{"formula": "Ce₃FeIn", "sg": "Pm3̄m, No. 221", "xc": "PET-OMat-S (machine-learned potential)", "Hill shear modulus [GPa]": 18.96, "Young's modulus (Voigt–Reuss–Hill average) [GPa]": 51.19, "second-order elastic constant C11 [GPa]": 74.39, "second-order elastic constant C12 [GPa]": 47.99, "second-order elastic constant C44 [GPa]": 24.17, "polycrystalline Poisson's ratio ν (Hill average)": 0.350}
{"formula": "Co₄PdAl₅", "sg": "P4/mmm, No. 123", "xc": "PET-OMat-S (machine-learned potential)", "Hill shear modulus [GPa]": 88.57, "Young's modulus (Voigt–Reuss–Hill average) [GPa]": 226.1, "second-order elastic constant C11 [GPa]": 273.8, "second-order elastic constant C12 [GPa]": 96.17, "second-order elastic constant C13 [GPa]": 139.9, "second-order elastic constant C33 [GPa]": 218.2}
{"formula": "BaCa₂GaO₄F", "sg": "I4/mcm, No. 140", "xc": "SevenNet-l3i5+D3(BJ) (machine-learned potential)", "Hill shear modulus [GPa]": 59.30, "Young's modulus (Voigt–Reuss–Hill average) [GPa]": 148.3, "second-order elastic constant C11 [GPa]": 169.7, "second-order elastic constant C12 [GPa]": 58.65, "second-order elastic constant C13 [GPa]": 54.99, "second-order elastic constant C33 [GPa]": 220.1}
{"formula": "Ni₂CuSn₄", "sg": "R3̄m, No. 166", "xc": "MACE-MPA-0 (machine-learned potential)", "Hill shear modulus [GPa]": 35.63, "Young's modulus (Voigt–Reuss–Hill average) [GPa]": 93.26, "second-order elastic constant C11 [GPa]": 124.4, "second-order elastic constant C12 [GPa]": 59.62, "second-order elastic constant C13 [GPa]": 57.49, "second-order elastic constant C33 [GPa]": 133.5}
{"formula": "NbZrN₂", "sg": "C2/m, No. 12", "xc": "PET-OMat-S (machine-learned potential)", "Hill shear modulus [GPa]": 102.3, "Young's modulus (Voigt–Reuss–Hill average) [GPa]": 270.9, "polycrystalline Poisson's ratio ν (Hill average)": 0.324, "aggregate compressional wave velocity VP [km s⁻¹]": 7.190, "shear sound speed (polycrystalline) [km s⁻¹]": 3.668, "elastic Debye temperature θD [K]": 540.9}
{"formula": "C₁₇H₁₀N₅O₈Se₄", "sg": "P1̄, No. 2", "xc": "r²SCAN+D3(BJ)", "Hill shear modulus [GPa]": 5.44, "Young's modulus (Voigt–Reuss–Hill average) [GPa]": 14.52, "polycrystalline Poisson's ratio ν (Hill average)": 0.334}
{"formula": "Pd3Ni5", "sg": "P4/mmm", "xc": "PET-OMat-S (machine-learned potential)", "Hill shear modulus [GPa]": 69.79, "Young's modulus (Voigt–Reuss–Hill average) [GPa]": 185.7, "second-order elastic constant C11 [GPa]": 279.9, "second-order elastic constant C12 [GPa]": 111.1, "second-order elastic constant C13 [GPa]": 160.2, "second-order elastic constant C33 [GPa]": 218.7}
{"formula": "HgIn₄As₄S", "sg": "R3m, No. 160", "xc": "PET-OMAD-S (machine-learned potential)", "Hill shear modulus [GPa]": 23.34, "Young's modulus (Voigt–Reuss–Hill average) [GPa]": 61.18, "second-order elastic constant C11 [GPa]": 89.80, "second-order elastic constant C12 [GPa]": 36.89, "second-order elastic constant C13 [GPa]": 32.92, "second-order elastic constant C33 [GPa]": 98.82}
{"formula": "Mn₂FeNi₆", "sg": "C2/m, No. 12", "xc": "SevenNet-0 (machine-learned potential)", "Hill shear modulus [GPa]": 50.38, "Young's modulus (Voigt–Reuss–Hill average) [GPa]": 136.1, "polycrystalline Poisson's ratio ν (Hill average)": 0.350, "aggregate compressional wave velocity VP [km s⁻¹]": 5.094, "shear sound speed (polycrystalline) [km s⁻¹]": 2.445, "elastic Debye temperature θD [K]": 364.3}
{"formula": "ScTaPt₄Ga₂", "sg": "P6̄m2, No. 187", "xc": "MACE-MPA-0 (machine-learned potential)", "Hill shear modulus [GPa]": 48.23, "Young's modulus (Voigt–Reuss–Hill average) [GPa]": 132.8, "second-order elastic constant C11 [GPa]": 255.3, "second-order elastic constant C12 [GPa]": 160.8, "second-order elastic constant C13 [GPa]": 120.5, "second-order elastic constant C33 [GPa]": 298.1}
{"formula": "Ti₂InSi", "sg": "P4/mmm, No. 123", "xc": "PET-OMAD-S (machine-learned potential)", "Hill shear modulus [GPa]": 46.84, "Young's modulus (Voigt–Reuss–Hill average) [GPa]": 124.0, "second-order elastic constant C11 [GPa]": 216.8, "second-order elastic constant C12 [GPa]": 58.67, "second-order elastic constant C13 [GPa]": 73.56, "second-order elastic constant C33 [GPa]": 207.3}
{"formula": "In4NP2As", "sg": "I-42m", "xc": "PET-OMat-S (machine-learned potential)", "Hill shear modulus [GPa]": 31.51, "Young's modulus (Voigt–Reuss–Hill average) [GPa]": 81.23, "maximum zone-centre phonon frequency ω_max of the modelled cell [cm⁻¹]": 455.6, "polycrystalline Poisson's ratio ν (Hill average)": 0.289, "empirically predicted hardness HV [GPa]": 4.758, "aggregate compressional wave velocity VP [km s⁻¹]": 4.496}
{"formula": "Fe5RhNi2", "sg": "I4/mmm", "xc": "MACE-MPA-0 (machine-learned potential)", "Hill shear modulus [GPa]": 56.89, "Young's modulus (Voigt–Reuss–Hill average) [GPa]": 152.3, "second-order elastic constant C11 [GPa]": 260.5, "second-order elastic constant C12 [GPa]": 52.51, "second-order elastic constant C13 [GPa]": 148.2, "second-order elastic constant C33 [GPa]": 217.6}
{"formula": "Y₂NiPdSi", "sg": "Imm2, No. 44", "xc": "PET-OMat-S (machine-learned potential)", "Hill shear modulus [GPa]": 34.17, "Young's modulus (Voigt–Reuss–Hill average) [GPa]": 92.14, "polycrystalline Poisson's ratio ν (Hill average)": 0.348, "aggregate compressional wave velocity VP [km s⁻¹]": 4.780, "shear sound speed (polycrystalline) [km s⁻¹]": 2.305, "elastic Debye temperature θD [K]": 288.3}
{"formula": "GdF₃", "sg": "P6₃/m, No. 176", "xc": "GGA-PBEsol", "Hill shear modulus [GPa]": 32.59, "Young's modulus (Voigt–Reuss–Hill average) [GPa]": 84.36, "second-order elastic constant C11 [GPa]": 88.62, "second-order elastic constant C12 [GPa]": 50.21, "second-order elastic constant C13 [GPa]": 47.18, "second-order elastic constant C33 [GPa]": 169.1}
{"formula": "CoAgNi₆", "sg": "P2/m, No. 10", "xc": "SevenNet-l3i5 (machine-learned potential)", "Hill shear modulus [GPa]": 72.55, "Young's modulus (Voigt–Reuss–Hill average) [GPa]": 195.0, "polycrystalline Poisson's ratio ν (Hill average)": 0.344, "aggregate compressional wave velocity VP [km s⁻¹]": 5.775, "shear sound speed (polycrystalline) [km s⁻¹]": 2.815, "elastic Debye temperature θD [K]": 414.0}
{"formula": "ordered ZnSe₀.₂₅S₀.₂₅Te₀.₅", "sg": "Ama2, No. 40", "xc": "Stillinger-Weber (force field)", "Hill shear modulus [GPa]": 33.93, "Young's modulus (Voigt–Reuss–Hill average) [GPa]": 89.83, "maximum zone-centre phonon frequency ω_max of the modelled cell [cm⁻¹]": 416.4, "energy relative to the ordered I4̄ structure [meV atom⁻¹]": 7.133, "polycrystalline Poisson's ratio ν (Hill average)": 0.324, "aggregate compressional wave velocity VP [km s⁻¹]": 4.986}
{"formula": "KCu₄As₃", "sg": "P4/mmm, No. 123", "xc": "PET-OMat-S (machine-learned potential)", "Hill shear modulus [GPa]": 17.12, "Young's modulus (Voigt–Reuss–Hill average) [GPa]": 45.10, "second-order elastic constant C11 [GPa]": 75.47, "second-order elastic constant C12 [GPa]": 24.69, "second-order elastic constant C13 [GPa]": 31.80, "second-order elastic constant C33 [GPa]": 47.98}
{"formula": "HgTe", "sg": "F4̄3m, No. 216", "xc": "MACE-MPA-0 (machine-learned potential)", "Hill shear modulus [GPa]": 14.54, "Young's modulus (Voigt–Reuss–Hill average) [GPa]": 38.69, "second-order elastic constant C11 [GPa]": 49.33, "second-order elastic constant C12 [GPa]": 32.48, "second-order elastic constant C44 [GPa]": 20.94, "polycrystalline Poisson's ratio ν (Hill average)": 0.331, "lab value": "shear modulus 14.7 GPa, Young's modulus 39.4 GPa (290 K, Hill average from single-crystal stiffnesses), C11 54.8 GPa (zincblende, 290 K), C12 38.1 GPa (zincblende, 290 K), C44 20.4 GPa (single crystal, 290 K), Poisson's ratio 0.344 (isotropic average of measured elastic constants)"}
{"formula": "ordered Hf₀.₅Ti₀.₅O₂", "sg": "Cmmm, No. 65", "case": "on the lattice of HfGeO4", "xc": "SevenNet-0 (machine-learned potential)", "Hill shear modulus [GPa]": 75.05, "Young's modulus (Voigt–Reuss–Hill average) [GPa]": 204.9, "polycrystalline Poisson's ratio ν (Hill average)": 0.365, "aggregate compressional wave velocity VP [km s⁻¹]": 7.021, "shear sound speed (polycrystalline) [km s⁻¹]": 3.234, "elastic Debye temperature θD [K]": 484.9}
{"formula": "ZnSi₂O₅", "sg": "C2/c, No. 15", "xc": "MACE-MPA-0 (machine-learned potential)", "Hill shear modulus [GPa]": 83.37, "Young's modulus (Voigt–Reuss–Hill average) [GPa]": 218.2, "polycrystalline Poisson's ratio ν (Hill average)": 0.309, "aggregate compressional wave velocity VP [km s⁻¹]": 8.562, "shear sound speed (polycrystalline) [km s⁻¹]": 4.503, "elastic Debye temperature θD [K]": 691.8}
{"formula": "Mg2SnS4", "sg": "Fd-3m", "xc": "MACE-MPA-0 (machine-learned potential)", "Hill shear modulus [GPa]": 28.09, "Young's modulus (Voigt–Reuss–Hill average) [GPa]": 73.44, "second-order elastic constant C11 [GPa]": 89.61, "second-order elastic constant C12 [GPa]": 50.49, "second-order elastic constant C44 [GPa]": 35.79, "polycrystalline Poisson's ratio ν (Hill average)": 0.307}
{"formula": "TaPt₂", "sg": "Fd3̄m, No. 227", "xc": "r²SCAN", "remark": "doubtful", "Hill shear modulus [GPa]": 125.8, "Young's modulus (Voigt–Reuss–Hill average) [GPa]": 327.6, "second-order elastic constant C11 [GPa]": 390.2, "second-order elastic constant C12 [GPa]": 220.2, "second-order elastic constant C44 [GPa]": 163.5, "polycrystalline Poisson's ratio ν (Hill average)": 0.303}
{"formula": "Rh₃Mg₂In", "sg": "P4/mmm, No. 123", "case": "on the lattice of Rh3Zn2In", "xc": "SevenNet-0 (machine-learned potential)", "Hill shear modulus [GPa]": 50.54, "Young's modulus (Voigt–Reuss–Hill average) [GPa]": 139.5, "second-order elastic constant C11 [GPa]": 230.9, "second-order elastic constant C12 [GPa]": 174.6, "second-order elastic constant C13 [GPa]": 177.1, "second-order elastic constant C33 [GPa]": 226.7}
{"formula": "MnS", "sg": "P42/mnm", "case": "on the lattice of CdS", "xc": "GGA-PBEsol", "Hill shear modulus [GPa]": 17.08, "Young's modulus (Voigt–Reuss–Hill average) [GPa]": 43.41, "second-order elastic constant C11 [GPa]": 49.04, "second-order elastic constant C12 [GPa]": 19.32, "second-order elastic constant C13 [GPa]": 21.44, "second-order elastic constant C33 [GPa]": 64.00}
{"formula": "BiSO", "sg": "I4/mmm", "xc": "SevenNet-0 (machine-learned potential)", "Hill shear modulus [GPa]": 20.02, "Young's modulus (Voigt–Reuss–Hill average) [GPa]": 55.66, "second-order elastic constant C11 [GPa]": 131.5, "second-order elastic constant C12 [GPa]": 88.07, "second-order elastic constant C13 [GPa]": 60.72, "second-order elastic constant C33 [GPa]": 99.24}
{"formula": "Nb₄GaC₂P", "sg": "P6̄m2, No. 187", "xc": "MACE-MPA-0 (machine-learned potential)", "Hill shear modulus [GPa]": 102.3, "Young's modulus (Voigt–Reuss–Hill average) [GPa]": 261.2, "second-order elastic constant C11 [GPa]": 310.2, "second-order elastic constant C12 [GPa]": 118.6, "second-order elastic constant C13 [GPa]": 150.9, "second-order elastic constant C33 [GPa]": 290.0}
{"formula": "Hf₂ZnAl", "sg": "Pmmm, No. 47", "xc": "MACE-MPA-0 (machine-learned potential)", "Hill shear modulus [GPa]": 56.43, "Young's modulus (Voigt–Reuss–Hill average) [GPa]": 143.8, "polycrystalline Poisson's ratio ν (Hill average)": 0.275, "aggregate compressional wave velocity VP [km s⁻¹]": 4.226, "shear sound speed (polycrystalline) [km s⁻¹]": 2.355, "elastic Debye temperature θD [K]": 296.1}
{"formula": "SrV₂O₅", "sg": "Pmmn, No. 59", "xc": "MACE-MPA-0 (machine-learned potential)", "Hill shear modulus [GPa]": 35.60, "Young's modulus (Voigt–Reuss–Hill average) [GPa]": 90.23, "polycrystalline Poisson's ratio ν (Hill average)": 0.267, "aggregate compressional wave velocity VP [km s⁻¹]": 5.370, "shear sound speed (polycrystalline) [km s⁻¹]": 3.027, "elastic Debye temperature θD [K]": 412.1}
{"formula": "BaMgAg₂Ta₂O₈", "sg": "P3̄, No. 147", "xc": "SevenNet-0 (machine-learned potential)", "Hill shear modulus [GPa]": 17.04, "Young's modulus (Voigt–Reuss–Hill average) [GPa]": 47.48, "second-order elastic constant C11 [GPa]": 106.6, "second-order elastic constant C12 [GPa]": 80.85, "second-order elastic constant C13 [GPa]": 49.15, "second-order elastic constant C33 [GPa]": 101.2}
{"formula": "LiAg₂SbSe₄", "sg": "I4̄, No. 82", "xc": "PET-MAD-S 1.6 (machine-learned potential)", "Hill shear modulus [GPa]": 10.82, "Young's modulus (Voigt–Reuss–Hill average) [GPa]": 29.60, "second-order elastic constant C11 [GPa]": 47.50, "second-order elastic constant C12 [GPa]": 36.76, "second-order elastic constant C13 [GPa]": 31.90, "second-order elastic constant C33 [GPa]": 42.36}
{"formula": "Nb₈Pt", "sg": "Fmmm, No. 69", "xc": "MACE-MPA-0 (machine-learned potential)", "Hill shear modulus [GPa]": 43.48, "Young's modulus (Voigt–Reuss–Hill average) [GPa]": 121.5, "polycrystalline Poisson's ratio ν (Hill average)": 0.397, "aggregate compressional wave velocity VP [km s⁻¹]": 5.128, "shear sound speed (polycrystalline) [km s⁻¹]": 2.116, "elastic Debye temperature θD [K]": 272.9}